Computed values

DFT (LDA) predicts that the (010) surface of GeSi2N4 [P21/m] (5.9 Å film) has an E_vac − E_CBM of 4.97 eV.
DFT-PBE predicts that Zn6Se2STe3 [P31m] has a compression modulus of 50 GPa.
HSEsol predicts that the (010) surface plane of GeSiN2O [Cm] (7.5-Å-thick slab) has an E_vac − E_CBM of 4.38 eV.
HSE06@PBE gives the (100) surface plane of tetragonal LaOCl [P4/nmm] (4.1-Å-thick slab) an E_vac − E_VBM of 8.03 eV.
PET-MAD-S 1.6 (machine-learned potential) predicts that the (100) surface plane of WHfO4 [Pmn21] (6.1-Å-thick slab) has a surface formation energy of 1.22 J m⁻².
r²SCAN+rVV10 predicts that fcc Sc has an atomic volume of 24.9 Å3/atom. When Sc (Fm-3m) is measured, the volume is 23.41 Å³/atom (diffraction).
EAM (force field) gives Fe3Co2Pd [Cmmm] (remark: doubtful: it relaxed to a cell whose proportions differ from the given one's by over 8%; without LO-TO splitting) a top zone-centre optical mode of 309 cm-1.
PET-OMAD-S (machine-learned potential) gives a neutral S interstitial in TaNb3S4Se4 [P3m1] (36-atom cell, from the pure elements) (remark: doubtful: it includes the strain energy of another functional's geometry) an E_form of 1.63 eV.
DFT-PBEsol gives V_Pt⁰ (next to 1 Ir, 2 Ni, 1 Pt and 6 Si) in IrPt2Ni5Si8 [Pm] (32 atoms/cell) an average outward breathing displacement of the defect's nearest neighbours of -0.074 angstrom and a maximum host-atom displacement Δr_max of 0.203 angstrom.
PBE+D3(BJ) gives a sheet of HfPt3Se8 [P2/m] (1 layer) a heat of formation of -0.45 eV atom⁻¹.
DFT-r2SCAN predicts that WSnS4 [Pmma] has a computed VBM–CBM gap of 0.00 eV.
PET-OMat-S (machine-learned potential) predicts that anosovite-type Ta3N5 has an atomic volume of 13.0 Å3/atom. Experiment gives it a volume of 12.73 Å³/atom (diffraction).
PET-OMAD-S (machine-learned potential) predicts that SrAg2Au3 [Cmmm] has an atomic volume of 20.7 Å3/atom.
DFT-PBE predicts that the (11-20) surface plane of MgCdS2 [P3m1] (6.1-Å-thick slab) has an E_vac − E_CBM of 3.67 eV.
SCAN predicts that Mg4AlSb [R-3m] (remark: doubtful) has an electronic density of states near the Fermi level (within about 0.4 eV) of 0.182 states/eV per atom.
SevenNet-0 (machine-learned potential) predicts that the (100) surface plane of LaCoSi [P4/nmm] (8.1-Å-thick slab) has a surface formation energy of 0.99 J m⁻².
DFT-PBEsol predicts that GeSi7 [C2/m] has a computed VBM–CBM gap of 0.46 eV.
HSE06@PBE predicts that the (110) surface of Li3PS2Se2 [Fmm2] (8.7 Å film) (remark: doubtful: the step to a band edge, which was taken from another method's bands, may not hold here) has a computed VBM–CBM gap of 3.36 eV.
DFT-PBEsol predicts that ScAlN2 [Pmmn] has a compression modulus of 231 GPa.
DFT (LDA) predicts that the (100) surface plane of Ge3Si [P-4m2] (H-terminated 5.9 Å slab) has an E_vac − E_CBM of 3.23 eV.
DFT-PBEsol gives MoSi3C4 [P3m1] (remark: without LO-TO splitting) a top zone-centre optical mode of 819 cm-1.
DFT (LDA) gives a sheet of 1T-HfS2 [P-3m1] (3 layers) an E_vac − E_VBM of 6.49 eV.
r²SCAN+SOC gives the (110) surface of Li2AuGa [F-43m] (6.5 Å film) (remark: doubtful: it includes the strain energy of another functional's geometry) a surface formation energy of 0.94 J m⁻².
AM05 gives the (10-10) surface plane of NiCuSb2 [P-3m1] (10.5-Å-thick slab) a work function of 4.31 eV.